Calculated properties

| formula | space group | system | experimental value | method | remark | result |
|---|---|---|---|---|---|---|
| BaO<sub>6</sub>SbV | P312, #149 | - | - | LDA | - | conduction-band effective mass 0.88 m₀ |
| Al<sub>3</sub>MoTi<sub>4</sub> | P4/mmm, #123 | - | - | r2SCAN | - | atomic volume 16.0 A^3/atom |
| GeMnSe<sub>4</sub> | C2/m, #12 | no spin | - | rVV10 | - | a 12.52 angstrom; b lattice parameter 3.597 angstrom; lattice parameter c 6.562 angstrom; density ρ 5.789 g/cc; average nearest-neighbor distance 2.462 angstrom |
| Re<sub>2</sub>S<sub>3</sub>Te<sub>5</sub>W<sub>2</sub> | P3m1, #156 | - | - | rVV10 | - | density ρ 8.780 g/cc; average nearest-neighbor distance 2.628 angstrom; a 3.464 angstrom; lattice parameter c 26.83 angstrom; avg. NN distance at the W site (6 neighbors) 2.686 angstrom |
| Ba<sub>5</sub>Se<sub>4</sub>Te | I4/m, #87 | - | - | r2SCAN | - | atomic volume 38.2 A^3/atom |
| discandium trisulfide | Fddd, #70 | at 1.5 GPa | - | r2SCAN | - | reciprocal of the direction-averaged inverse hole effective mass 0.466 m₀ |
| SeTe | P1, #1 | -0.5% uniaxial strain along [100] | - | HSE06+D3 | - | maximum first-shell bond length around selenium 2.591 angstrom |
| hafnium triselenide | P2<sub>1</sub>/m, #11 | - | optical gap = 1.02 eV (ZrSe3 type, diffuse reflectance spectroscopy) | rev-vdW-DF2 | - | calculated band gap 0.00 eV |
| B<sub>2</sub>GaNP<sub>2</sub> | P3m1, #156 | - | - | SevenNet-0 (machine-learned potential) | - | formation enthalpy -0.35 eV/atom |
| elemental sulfur | Pm-3m, #221 | - | S (Fddd): band gap = 2.5 eV | LDA | - | calculated band gap 0.00 eV |
| Ba3Bi2 | R-3c | - | - | PBEsol | - | conduction-band effective mass 0.15 m₀ |
| AlCuIrNb | P-43m, #215 | - | - | PBEsol | - | atomic volume 14.7 A^3/atom |
| Nb<sub>3</sub>W | Immm, #71 | - | - | HSE06 | - | formation enthalpy -0.02 eV/atom |
| Al<sub>3</sub>Pd<sub>5</sub> | Cmmm, #65 | - | - | EAM (force field) | doubtful: it relaxed to a cell whose proportions differ from the given one's by over 8%; without LO-TO splitting | top zone-centre optical mode 289 cm-1 |
| Cl<sub>2</sub>H<sub>4</sub>MnO<sub>2</sub> | C2/m, #12 | +3% uniaxial strain along [001] | - | LDA | not the ground state | largest local magnetic moment (spin contribution) 4.337 Bohr magnetons |
| C<sub>4</sub>Si<sub>3</sub>Ta | Amm2, #38 | at 6 GPa | - | HSE06 | - | calculated band gap 0.00 eV |
| CdSe<sub>3</sub>Te<sub>2</sub>Zn<sub>4</sub> | Cm, #8 | +1.6% biaxial strain in the (001) plane | - | vdW-DF-cx | - | calculated smallest valence-to-conduction band gap at the same k-point 0.608 eV |
| PSiTi | P4/nmm, #129 | - | - | SevenNet-l3i5 (machine-learned potential) | - | C<sub>44</sub> 47.79 GPa; Poisson's ratio from the Hill-averaged bulk and shear moduli 0.340; longitudinal acoustic velocity (polycrystalline average) 7.551 km/s; v<sub>t</sub> (polycrystal) 3.719 km/s; elastic Debye temperature θ<sub>D</sub> 504.7 K |
| KBe2F5 | C2 | +0.5% uniaxial strain along [001] | - | PBEsol | - | atomic volume 13.4 A^3/atom |
| Ge<sub>2</sub>S<sub>3</sub>Te | C2, #5 | +1% uniaxial strain along [010] | - | HSE06 | - | atomic volume 27.9 A^3/atom |
| AlCoCu<sub>2</sub>Pt<sub>2</sub> | Fmm2, #42 | - | - | LDA | - | density of states within about 0.2 eV of the Fermi energy 0.855 states/eV per atom; spin polarisation near the Fermi level -28.41 %; largest local magnetic moment (spin contribution) 0.935 Bohr magnetons |
| Ga<sub>3</sub>In<sub>3</sub>PSb<sub>5</sub> | Pmm2, #25 | -2.4% biaxial strain in the (001) plane | - | PBEsol | - | density of states within about 0.4 eV of the Fermi energy 0.392 states/eV per atom; strain-induced change in total energy 8.476 meV atom⁻¹; average of the two in-plane principal stresses (tension taken as positive) -0.953 GPa |
| LuRu | Pm-3m, #221 | - | volume = 18.45 Å³/atom (diffraction) | r2SCAN | - | atomic volume 18.3 A^3/atom |
| A15 AuV<sub>3</sub> | - | -0.5% uniaxial strain along [001] | - | MS-PBEl | - | density of states within about 0.2 eV of the Fermi energy 1.573 states/eV per atom; strain-induced change in total energy 0.341 meV atom⁻¹; axial stress under uniaxial loading (tensile positive) -1.303 GPa |